Calculated properties

compound & symmetry & system & theory & remark & result & experiment \\
\hline
Al2B3P4As & R3m & (11-20) surface, 5.2 Å film & HSE06 hybrid DFT & doubtful: the cells may differ in a second way, such as a distortion that only some of them made, so their differences needn't come from the stated change & theoretical smallest direct gap 0.321 eV & - \\
La$_2$CrO$_6$ & C2/c & - & HSE06 hybrid DFT & - & theoretical smallest direct gap 3.567 eV & band gap = 2.39 eV (powder, diffuse reflectance absorption edge) \\
Sc$_2$Te$_3$(11-20) surface & R-3 & film thickness 14.1 Å & DFT (PBEsol) & - & theoretical smallest direct gap 0.344 eV & - \\
Hg$_2$ZnS$_3$(010) surface & Cmc2$_1$ & film thickness 7.0 Å & HSE06 hybrid DFT & - & theoretical smallest direct gap 2.029 eV & - \\
CsPdTe(010) surface & C2/m & film thickness 4.6 Å & HSE06 hybrid DFT & - & theoretical smallest direct gap 1.062 eV & - \\
Y2CI2 & P-3m1 & sheet, 2 layers & HSE06+D3 & - & theoretical smallest direct gap 1.612 eV; hole mass (harmonic mean over directions) 0.346 m_e & - \\
LiAuC2 & P-6m2 & (11-20) surface, 5.6 Å film & DFT (PBEsol) & - & theoretical smallest direct gap 1.354 eV & - \\
BaMgS$_2$(001) surface & Pmmn & film thickness 9.4 Å & r2SCAN meta-GGA & - & theoretical smallest direct gap 2.696 eV & - \\
Ga$_3$Al$_2$PAs$_4$(010) surface & Cm & film thickness 6.0 Å & r2SCAN+D3(BJ)-ATM & - & theoretical smallest direct gap 0.822 eV & - \\
Mg$_2$V$_2$O$_7$(110) surface & C2/m & film thickness 5.0 Å & HSE06 hybrid DFT & - & theoretical smallest direct gap 4.555 eV & - \\
RbZnP(11-20) surface & P-6m2 & film thickness 10.1 Å & SG4 & - & theoretical smallest direct gap 1.167 eV & - \\
Cd5SSeTe3 & #8 & - & HISS & - & theoretical smallest direct gap 1.523 eV; hole mass (harmonic mean over directions) 0.421 m_e & - \\
Li$_2$BaGeO$_4$(100) surface & I-42m & film thickness 8.1 Å & DFT (PBEsol) & - & theoretical smallest direct gap 2.980 eV & - \\
Mo2SSeTe2 & Cm, no. 8 & nanosheet, N = 3 layers & r2SCAN+D3(BJ) & - & theoretical smallest direct gap 1.026 eV & - \\
In$_4$AlN$_5$(010) surface & Cm & film thickness 5.1 Å & HISS & - & theoretical smallest direct gap 1.955 eV & - \\
Bi$_2$SSeI$_2$ & Pm & 2D slab, 1L & HSEsol & - & theoretical smallest direct gap 2.722 eV & - \\
MgBe$_2$S$_3$ & Cc & - & r2SCAN meta-GGA & - & theoretical smallest direct gap 3.860 eV & - \\
ZnSnAsSb & Cc & - & HISS+SOC & - & theoretical smallest direct gap 0.591 eV; hole mass (harmonic mean over directions) 0.076 m_e & - \\
Zn3Se2Te & P63mc & (10-10) surface, 3.5 Å film & HSE06 hybrid DFT & - & theoretical smallest direct gap 2.865 eV & - \\
LuBiO$_4$(010) surface & C2/c & film thickness 5.5 Å & HSE06 hybrid DFT & - & theoretical smallest direct gap 2.896 eV & - \\
AgP$_3$O$_8$ & C2/m & - & HISS & - & theoretical smallest direct gap 6.097 eV & - \\
RhSbSe$_4$ & C2/m & 2D slab, 1L & HSE06+D3 & - & theoretical smallest direct gap 1.605 eV & - \\
Cs2SrSn2S4 & C2/m & (100) surface, 7.9 Å film & HSE06 hybrid DFT & - & theoretical smallest direct gap 2.421 eV & - \\
Al$_2$PSb & I-42d & - & BEEF-vdW & - & theoretical smallest direct gap 1.389 eV & - \\
NaBH$_4$ & P4$_2$/nmc & - & GW (G₀W₀@r2SCAN) & - & theoretical smallest direct gap 9.456 eV & - \\
PbAt$_2$ & R-3m & - & DFT (PBEsol) & - & theoretical smallest direct gap 1.463 eV & - \\
NiAs-type BaO & P63/mmc & (10-10) surface, 13.0 Å film & DFT (PBEsol) & - & theoretical smallest direct gap 1.091 eV & bulk BaO (NaCl type, Fm-3m): smallest direct gap = 3.98 eV (single crystal, 2 K, direct gap at X point) \\
RbLi2SbBr6 & R-3 & - & DFT (PBEsol) & - & theoretical smallest direct gap 2.957 eV & - \\
Hg$_2$Zn$_3$S$_2$Te$_3$(010) surface & Imm2 & film thickness 8.5 Å & r2SCAN meta-GGA & - & theoretical smallest direct gap 0.887 eV & - \\
Sr$_2$NH(10-10) surface & R-3m & film thickness 5.4 Å & GW (G₀W₀@r2SCAN) & - & theoretical smallest direct gap 0.895 eV & - \\
BeP2 & P41212 & (001) surface, 8.5 Å film & HSE06 hybrid DFT & - & theoretical smallest direct gap 2.359 eV & - \\
TiSe(11-20) surface & P-6m2 & film thickness 6.7 Å & HSE06 hybrid DFT & doubtful: the gap is so narrow that the bands may be crossed or inverted & theoretical smallest direct gap 0.120 eV & - \\